Calculations on InCdRbI4Br2 (C2, monoclinic) (under biaxial strain of -0.75% in the (001) plane) with r2SCAN meta-GGA yield a V/N of 42.4 Å³ per atom.

Calculations on tetragonal InTlSe2 (I4/mcm, tetragonal) with DFT (PBEsol) yield a V/N of 27.2 Å³ per atom. When it is measured, the volume is 27.90 Å³/atom (diffraction).

With DFT (PBEsol), we obtain for CsCl-type SrS (under 1.5 GPa pressure) an electron effective mass of 0.32 mₑ.

Calculations on Cs2NiBrCl5 (I4mm) with DFT (PBEsol) yield a bulk modulus B of 12 GPa.